{"compound": "Ti2TaC3", "space_group": "P-3m1", "method": "GGA-PBE", "remark": "doubtful: it includes the strain energy of another functional's geometry", "ΔE_f [eV per atom]": -0.9}
{"compound": "Rh3Nb", "space_group": "#221", "method": "LDA", "ΔE_f [eV per atom]": -0.6}
{"compound": "AlB2-type NbB2", "space_group": "P6/mmm", "lab value": "resistivity = 12 μΩ cm (C32, hexagonal), electron–phonon coupling constant = 0.36 (polycrystal, by McMillan's formula, McMillan formula from calorimetric Tc and Debye temperature)", "method": "r²SCAN", "ab-plane electron-phonon resistivity at room temperature [μΩ cm]": 9.843, "phonon contribution to the c-axis resistivity at room temperature [μΩ cm]": 9.856, "EPC constant λ": 0.801, "mean free path of electrons at room temperature [nm]": 6.681}
{"compound": "alpha-Zr", "lab value": "resistivity = 41 μΩ cm (α, 293 K), resistivity = 40 μΩ cm (hexagonal, 273 K), electron–phonon coupling constant = 0.41 (hcp)", "method": "r²SCAN", "lowest q = 0 optical phonon frequency ν_opt (minus sign if imaginary) [cm⁻¹]": 89.16, "ab-plane electron-phonon resistivity at room temperature [μΩ cm]": 44.40, "phonon contribution to the c-axis resistivity at room temperature [μΩ cm]": 38.00, "EPC constant λ": 0.530, "mean free path of electrons at room temperature [nm]": 3.926}
{"compound": "RhAgSc2", "space_group": "#123", "method": "PET-OMAD-S (machine-learned potential)", "V/N [A^3/atom]": 18}
{"compound": "Cu3Pt", "space_group": "#221", "system": "-1.2% uniaxial strain along [001]", "method": "GGA-PBE", "density of electronic states g(E) within roughly 0.2 eV on either side of the Fermi level [states/eV per atom]": 0.448, "average Fermi velocity [10⁵ m/s]": 5.131}
{"compound": "breithauptite (NiSb)", "space_group": "P63/mmc", "method": "r²SCAN", "ab-plane electron-phonon resistivity at room temperature [μΩ cm]": 7.739, "phonon contribution to the c-axis resistivity at room temperature [μΩ cm]": 9.969, "EPC constant λ": 0.277, "mean free path of electrons at room temperature [nm]": 12.84}
{"compound": "CsCl-type CsBr", "system": "at 4 GPa", "method": "GGA-PBEsol", "V/N [A^3/atom]": 33}
{"compound": "normal spinel Al2MgO4", "system": "-4.5% biaxial strain in the (001) plane, other dimensions held", "method": "PET-OMAD-S+D3(BJ) (machine-learned potential)", "total energy per atom referenced to zero strain [meV/atom]": 55.27, "average of the two in-plane principal stresses (tension taken as positive) [GPa]": -23.00}
{"compound": "LiKSe", "space_group": "#129", "system": "+1.5% biaxial strain in the (110) plane", "method": "AM05", "calculated minimum direct band gap [eV]": 2.525}
{"compound": "PtS", "space_group": "P42/mmc", "method": "PET-OMAD-S (machine-learned potential)", "elastic stiffness constant C44 [GPa]": 26.46, "Poisson's ratio (Hill)": 0.399, "longitudinal sound speed in the polycrystalline material [km s⁻¹]": 4.111, "shear sound speed (polycrystalline) [km s⁻¹]": 1.684, "Debye characteristic temperature from elastic data [K]": 215.4}
{"compound": "maldonite (BiAu2)", "method": "rSCAN", "remark": "doubtful: it includes the strain energy of another functional's geometry", "ΔE_f [eV per atom]": 0.0}
{"compound": "rock-salt LiF", "lab value": "band gap = 13.7 eV (single crystal, direct)", "method": "GW (G0W0@PBE)", "calculated minimum direct band gap [eV]": 13.56}
{"compound": "D022 Al3Ti", "lab value": "bulk modulus = 97 GPa (ultrasonic pulse echo)", "method": "EAM (force field)", "remark": "doubtful: it relaxed to a cell whose proportions differ from the given one's by over 8%", "incompressibility [GPa]": 49}
{"compound": "beta-cristobalite SiO2", "space_group": "#122", "lab value": "SiO2 (amorphous, fused silica): bulk modulus = 37 GPa (approximate value)", "method": "GGA-PBEsol", "incompressibility [GPa]": 23}
{"compound": "rutile-type MgH2", "lab value": "volume = 10.27 Å³/atom (diffraction)", "method": "PET-MAD-S 1.6 (machine-learned potential)", "V/N [A^3/atom]": 10}
{"compound": "Cu3Au-type Pt3Sc", "lab value": "volume = 15.50 Å³/atom (diffraction)", "method": "LDA", "V/N [A^3/atom]": 15}
{"compound": "L12 Al3Sc", "lab value": "formation enthalpy = -174 kJ/mol (L12 ordered cubic, 300 K)", "method": "TPSS", "remark": "doubtful: it includes the strain energy of another functional's geometry", "ΔE_f [eV per atom]": -0.5}
{"compound": "B2 GaRh", "space_group": "#221", "lab value": "volume = 13.55 Å³/atom (diffraction)", "method": "LDA", "V/N [A^3/atom]": 13}
{"compound": "rutile GeO2", "lab value": "band gap = 4.68 eV (rutile, 10 K, optical absorption)", "method": "r²SCAN", "calculated electronic band gap [eV]": 2.2}
{"compound": "AlBPSb", "space_group": "#156", "method": "LDA", "electron effective mass [m_e]": 0.26}
{"compound": "Nb2PbO6", "space_group": "#162", "method": "GGA-PBEsol", "calculated minimum direct band gap [eV]": 2.392}
{"compound": "Al3BP4", "space_group": "P-43m", "method": "GGA-PBEsol", "longitudinal sound speed in the polycrystalline material [km s⁻¹]": 8.446, "shear sound speed (polycrystalline) [km s⁻¹]": 4.823, "Debye characteristic temperature from elastic data [K]": 608.9}
{"compound": "InTi2", "space_group": "#139", "system": "on the lattice of Ti2Cd", "method": "LDA", "calculated electronic band gap [eV]": 0.0}